{"compound": "rhombohedral WSTe", "space_group": "R3m", "system": "two-dimensional structure, N = 2 layers", "method": "r2SCAN+rVV10", "calculated smallest direct gap [eV]": 0.628}
{"compound": "rhombohedral InSe", "space_group": "R3m", "system": "two-dimensional structure, N = 3 layers", "experiment": "bulk InSe (rhombohedral, R3m): smallest direct gap = 1.35 eV", "method": "DFT-LDA", "calculated smallest direct gap [eV]": 0.817}
{"compound": "hexagonal CdSe", "system": "(11-20) surface, film 6.4 angstroms in thickness", "experiment": "bulk CdSe (P63mc): band gap = 1.7 eV (bulk)", "method": "DFT (PBEsol)", "calculated smallest direct gap [eV]": 1.764}
{"compound": "rhombohedral Al4C3", "method": "HSEsol", "calculated smallest direct gap [eV]": 2.897}
{"compound": "β-NaS", "space_group": "P63/mmc", "system": "(11-20) surface, 11.2 Å film", "method": "HSE06@PBE", "calculated smallest direct gap [eV]": 2.332}
{"compound": "orthorhombic Zn2CdO3", "space_group": "Imm2", "system": "(010) surface, film 20.0 angstroms in thickness", "method": "HSE06@PBE", "calculated smallest direct gap [eV]": 1.722}
{"compound": "half-Heusler ZnLiN", "system": "(110) surface, film 5.2 angstroms in thickness", "experiment": "bulk ZnLiN (F-43m): band gap = 1.98 eV (photoacoustic spectroscopy)", "method": "HSE06@PBE", "calculated smallest direct gap [eV]": 1.644}
{"compound": "orthorhombic ordered Si0.5Ge0.5", "space_group": "Pmma", "system": "(001) surface, slab thickness 16.5 Å, H-passivated", "method": "HSE06@PBE", "calculated smallest direct gap [eV]": 1.370}
{"compound": "NaCl", "system": "(001) thin film, ca. 14 Å thick", "method": "HSE06@PBE", "calculated smallest direct gap [eV]": 6.361}
{"compound": "orthorhombic HfK4CS6", "space_group": "Imm2", "system": "(010) surface, film 17.0 angstroms in thickness", "method": "HSE06@PBE", "calculated smallest direct gap [eV]": 2.826}
{"compound": "rhombohedral Sb2SSeTe", "space_group": "R3m", "system": "two-dimensional structure, layer number N = 1", "method": "PBE+D3(BJ)", "calculated smallest direct gap [eV]": 1.121}
{"compound": "cubic C", "space_group": "Fd-3m", "system": "(111) surface, slab thickness 4.1 Å, H-passivated", "experiment": "bulk C (diamond, Fd-3m): smallest direct gap = 7.3 eV (Γ25'v to Γ15c)", "method": "PBE0@PBE", "calculated smallest direct gap [eV]": 4.523}